Computed values

According to HSE06, AgCuHgSnS4 (I-4) has a calculated least direct gap of 0.83 eV, a calculated band gap with spin-orbit coupling of 0.81 eV, a density of 5.55 g/cm³ and an energy above competing phases of 4 meV/atom.
At the r2SCAN+rVV10 level, Hg2CdSe2S (Cmc21) shows a formation energy of -0.39 eV per atom.
According to HSE06, CaMgW2O8 (C2/m) has a volume of 15.2 Å³ per atom.
At the HSE06 level, monoclinic AgGaAl2S5 (P2_1, monoclinic) shows a calculated band gap of 2.81 eV.
At the HSE06 level, tetragonal Ba4Zn5As4O3 (I-4m2, tetragonal) shows a calculated band gap of 0.89 eV.
At the PBEsol level, monoclinic Cu5S3 (C2/m, monoclinic) shows a bulk modulus of 74 GPa.
According to r2SCAN, cubic ZnF2 (Fm-3m, cubic) has a magnetic moment of 0.00 μB per atom.
At the r2SCAN level, trigonal Hf5BN3 (P3m1, trigonal) shows a magnetic moment of 0.00 μB per atom.
At the r2SCAN level, orthorhombic Hf3Co2CuInSb2 (Imm2, orthorhombic) shows a magnetic moment of 0.00 μB per atom.
At the HSE06 level, monoclinic Sr3W2O9 (C2/c, monoclinic) shows a calculated band gap of 4.32 eV.
According to HSE06, monoclinic HfTiO4 (P2_1/c, monoclinic) has a calculated least direct gap of 4.56 eV.
According to r2SCAN+rVV10, the rhombohedral B2SO6(11-23) surface (R32, rhombohedral) has a surface energy of 0.14 J/m².
According to r2SCAN, LiMoPd3 (I4mm) has a formation energy of -0.18 eV per atom.
According to r2SCAN, tetragonal CuAl2VN4 (I-42m, tetragonal) has a bulk modulus of 202 GPa.
According to r2SCAN, the orthorhombic CaHf2N3(103) surface (Fddd, orthorhombic) has a surface energy of 1.29 J/m².
At the r2SCAN level, the monoclinic Ba2Zr5N8(111) surface (Cm, monoclinic) shows a surface energy of 1.06 J/m².
According to r2SCAN+rVV10, cubic Ba4Te3 (I-43d, cubic) has a largest atomic moment of 0.15 μB, a magnetisation of 0.08 T, a size of the spin polarisation at Fermi level of 77 % and a lead of parallel spins over the best other order of 14 meV per magnetic atom.
At the r2SCAN+rVV10 level, hexagonal La2PtAs2 (P6_3/mmc, hexagonal) shows a volume of 25.1 Å³ per atom.
According to r2SCAN+rVV10, tetragonal KSr4Ti2Ta6Ru16Sn8 (I4/mmm, tetragonal) has a formation energy of -0.48 eV per atom.
At the r2SCAN+rVV10 level, cubic GaGe3As4 (P4_332, cubic) shows a bulk modulus of 37 GPa.
According to r2SCAN, monoclinic Ti5Re23Cu (Cm, monoclinic) (nonmagnetic calculation) has a density of 17.39 g/cm³, a cohesive energy of 7.14 eV/atom and a states at Fermi level of 0.689 per eV per atom.
At the r2SCAN+rVV10 level, tetragonal Hf2Pt2SnGe (P-4m2, tetragonal) shows a density of 12.93 g/cm³, an energy above competing phases of 18 meV/atom and a cohesive energy of 6.58 eV/atom.
At the r2SCAN level, the (101) surface of PdSn2 (Cmce) shows a work function of 4.43 eV.
According to r2SCAN+rVV10, the monoclinic Ag4Bi7As8(001) surface (P2_1/m, monoclinic) has a surface energy of 0.56 J/m².
According to r2SCAN, rhombohedral KB4O6 (R-3, rhombohedral) has a formation energy of -2.46 eV per atom.
At the r2SCAN level, tetragonal Sc2IF5 (P4/mmm, tetragonal) shows a magnetic moment of 0.00 μB per atom.
According to r2SCAN, ZrPdAgAu (Pmn21) has a bulk modulus of 150 GPa.
According to r2SCAN+rVV10, CsTa25Te6Se4 (P-4) has a calculated band gap of 0.00 eV.
As measured, Al0.5Ga1.5O3 (alloy, monoclinic beta, C2/m) has a band gap of 5.15 eV (film, XPS energy loss onset). According to HSE06, monoclinic Ga3AlO6 (Cm, monoclinic) has a calculated least direct gap of 4.65 eV, a calculated band gap with spin-orbit coupling of 4.61 eV, a density of 5.41 g/cm³ and an energy above competing phases of 5 meV/atom.
At the r2SCAN, against HSE06's band edges level, interstitial Cu in AlSi4C4N (Cmc21) shows a defect's donor level, below the conduction-band bottom of 0.33 eV and a defect's deepest level, from the nearer band edge of 0.33 eV.
At the r2SCAN+U level, rhombohedral Li3MgMnAl3O8 (R-3m, rhombohedral) shows a magnetic moment of 0.00 μB per atom.
At the r2SCAN+U, with faces that a learned potential relaxed and DFT didn't level, spinel Ni2GeO4 shows a formation energy of a 5 nm particle, from slabs that a learned potential relaxed and DFT didn't of -1.434 eV per atom.